At the CHGNet 0.3.0 (machine-learned potential) level, L21 TiFe$_{2}$Sn (+0.5% equibiaxial strain in (001)) shows a V/N of 13.8 Å^3/atom. Measurements on unstrained TiFe2Sn (Fm-3m) find a volume of 14.01 Å³/atom (diffraction).
According to PBEsol, Al3PAs2 (space group Cmc21) (-1.5% uniaxial strain along [010]) (remark: without LO-TO splitting) has a highest phonon wavenumber at q = 0 (without LO–TO splitting) of 426 cm-1.
According to PBEsol, CaSc$_{2}$ZrO$_{6}$ (calcium scandium zirconium oxide) (space group P2$_{1}$/c) has a V/N of 12.6 Å^3/atom.
According to PBE, TmLa (space group P-6m2) (+2.25% shear strain between [1-100] and [11-20]) has a N(E) within ~0.2 eV of E$_{F}$ of 4.575 states/eV per atom, a mean Fermi speed of 0.889 10⁵ m/s, a spin polarization near the Fermi level of -70.05 %, a maximum local spin moment of 1.256 μB, an E$_{strained}$ − E$_{unstrained}$ of 0.622 meV atom⁻¹ and a τ of 0.240 GPa.
At the PET-OMAD-S (machine-learned potential) level, In2Ga2AlSb5 (space group C222) shows a V/N of 31.0 Å^3/atom.
At the r2SCAN level, palmierite-type Sr$_{3}$P$_{2}$O$_{8}$ (uniaxial strain ε = +2% along [11$\bar{2}$0]) shows an average transverse strain of -0.516 %.
At the PET-OMAD-S (machine-learned potential) level, Sc$_{5}$N$_{4}$P (space group C2/m) (uniaxial strain ε = -1.5% along [010]) shows an E$_{strained}$ − E$_{unstrained}$ of 2.229 meV atom⁻¹ and an axial stress under uniaxial loading (tensile positive) of -3.878 GPa.
At the r2SCAN level, PtCo$_{2}$NiSi$_{4}$ (platinum cobalt nickel silicide) (space group Pm) shows an E$_{form}$ of -0.52 eV atom⁻¹.
According to rigid-ion Morse (force field), ordered Sn$_{0.75}$Si$_{0.25}$O$_{2}$ (space group R$\bar{3}$) (+1% equibiaxial strain in (0001)) has an E$_{strained}$ − E$_{unstrained}$ of 3.551 meV atom⁻¹ and an average in-plane stress (tensile positive) of 5.422 GPa.
At the PBEsol level, a two-dimensional (2D) nanosheet of ZrTiSn$_{2}$S$_{8}$ (zirconium titanium tin sulfide) shows a VBM depth below vacuum of 6.58 eV.
According to PBE, In$_{3}$Ga$_{4}$As$_{3}$Sb$_{4}$ (space group R3m) (uniaxial strain ε = -1.5% along [0001]) has an average transverse strain of 0.324 %.
At the PBEsol level, ordered Sc$_{0.875}$In$_{0.125}$N (space group C2/m) (-0.5% equibiaxial strain in (010)) shows a calculated direct band gap of 0.348 eV.
According to rVV10, GeBi$_{3}$SbS$_{7}$ (space group P3m1) has a lowest Γ-point phonon frequency excluding acoustic modes (imaginary reported as negative) of -55.90 cm-1.
According to PBEsol, HfV2TiSi8 (space group Cm) (+1% biaxial strain in the (001) plane) has a N(E) within ~0.4 eV of E$_{F}$ of 0.482 states/eV per atom, an E$_{strained}$ − E$_{unstrained}$ of 1.975 meV atom⁻¹ and an average in-plane stress (tensile positive) of 2.279 GPa.
According to rVV10, ScAlBN3 (space group P-3m1) has a ρ of 2.568 g/cm3, a mean nearest-neighbour (NN) spacing of 1.806 Å, a lattice parameter along the a axis of 3.035 Å, a lattice parameter c of 20.22 Å and an average Sc-site bond length (3 nearest neighbors) of 1.912 Å.
According to r2SCAN, CuAu-type copper indium diselenide has a V/N of 24.6 Å^3/atom. Experiment gives CuInSe2 (I-42d) a volume of 24.30 Å³/atom (293 K, diffraction).
According to TPSS, CoPt$_{3}$Si$_{8}$ (cobalt platinum silicide) (space group Cmmm) has a N(E) within ~0.4 eV of E$_{F}$ of 0.201 states/eV per atom.
At the SevenNet-l3i5 (machine-learned potential) level, IrPtNi$_{2}$Si$_{4}$ (iridium platinum nickel silicide) (space group Pm) shows an E$_{form}$ of -0.61 eV atom⁻¹.
At the PBEsol level, ordered Mg$_{0.4}$Zn$_{0.6}$O (space group Imm2) shows a calculated direct band gap of 1.528 eV. As measured, Mg0.4Zn0.6O (alloy, wurtzite, P63mc) has an optical gap of 4.35 eV (film, 298 K, approximate, excitonic absorption edge, barrier layers, optical transmittance).
At the PBE level, Ge2Si3C3Sn2 (space group R3m) shows a lattice parameter along the a axis of 3.627 Å, a lattice parameter c of 45.20 Å, a ρ of 4.865 g/cm3, a mean nearest-neighbour (NN) spacing of 2.107 Å, a minimum first-shell coordination distance d$_{min}$ of Ge of 2.318 Å and a maximum first-shell bond length around germanium of 2.396 Å.
According to non-SCC DFTB (tight binding), w-BN (space group P63mc) (+2% biaxial strain in the (11-20) plane, other dimensions held) has an E$_{strained}$ − E$_{unstrained}$ of 10.79 meV atom⁻¹ and an average in-plane stress (tensile positive) of 12.83 GPa.
According to PET-OMat-S (machine-learned potential), Li2HfWO6 (space group C2) has a V/N of 12.6 Å^3/atom.
At the PBE+D3(BJ) level, Bi$_{4}$Sb$_{2}$Te$_{5}$Se (space group P3m1) (+2% equibiaxial strain in (0001)) shows a perpendicular strain ε$_{⊥}$ along the (0001) normal of -2.264 %.
At the rev-vdW-DF2 level, the Nb-W-Al compound NbWAl$_{6}$ (space group P4/mmm) (external pressure of 12 GPa) shows a V/N of 14.4 Å^3/atom.
According to r2SCAN, Mg2SeSO2 (space group R3m, #160) (remark: doubtful: it includes the strain energy of another functional's geometry) has an E$_{form}$ of -1.29 eV atom⁻¹.
At the PBEsol level, L10 CoPt (space group P4/mmm) (collinear AFM, moments changing sign from one (001) plane to the next) shows a V/N of 12.9 Å^3/atom. In experiments on CoPt (P4/mmm), the volume is 13.34 Å³/atom (diffraction).
At the GFN1-xTB (tight binding) level, palladium (Pd) (-3% equibiaxial strain in (110)) shows an E$_{strained}$ − E$_{unstrained}$ of 6.290 meV atom⁻¹ and an average in-plane stress (tensile positive) of -2.936 GPa.
According to revPBE, LiY3S3TeSe (space group P-6) (remark: doubtful: it includes the strain energy of another functional's geometry) has an E$_{form}$ of -1.46 eV atom⁻¹.
According to r2SCAN, ordered In$_{0.25}$Ga$_{0.75}$N (space group P3m1) has a CBM effective mass of 0.14 m0.
According to PET-MAD-S 1.6 (machine-learned potential), Ga$_{4}$Al$_{3}$As$_{7}$ (gallium aluminum arsenide) (space group R3m) has a Voigt–Reuss–Hill shear modulus of 40.03 GPa, a Young's modulus (Voigt–Reuss–Hill average) of 99.84 GPa, a Poisson's ratio (Voigt–Reuss–Hill average) of 0.247, a calculated Vickers hardness (empirical relation) of 6.045 GPa, a longitudinal acoustic velocity (polycrystalline average) of 5.095 km/s and a speed of sound (shear waves, polycrystal) of 2.954 km/s.
According to PBEsol, Si$_{2}$CO$_{6}$ (space group C2) (external pressure of 10 GPa) has a V/N of 9.4 Å^3/atom.
At the PET-MAD-S 1.6 (machine-learned potential) level, Pb$_{5}$C$_{4}$Ge (space group Imm2) shows a V/N of 21.1 Å^3/atom.